Calculated properties

Within DFT-HSE06, CoNb (Pm-3m) is found to have a DOS near EF (about ±0.2 eV) of 0.268 states/eV per atom, a spin polarization near the Fermi level of 19.11 % and a largest local spin magnetic moment μ_spin of 1.861 μB.
Within DFT-PBEsol, NbZnGa (P63/mmc) is found to have a bulk modulus of 152 GPa.
Measurements on C6H2Br2N2O (P212121) find a = 4.098, b = 6.553, c = 26.857 Å (200 K, diffraction, on the paper's own axes). Within r2SCAN+D3(BJ), C6H2Br2N2O (P212121) (at 3 GPa) is found to have a cell parameter a of 3.753 Å, a unit-cell edge length b of 6.317 Å, a c of 26.40 Å, a D_calc of 2.949 g/cc, a ⟨dNN⟩ of 1.338 Å and a minimum distance from N to its nearest neighbors of 1.315 Å.
Within DFT-HSE06, BCMo2Ta (Pmc21) (remark: doubtful: it includes the strain energy of another functional's geometry) is found to have a formation energy of -0.11 eV atom⁻¹.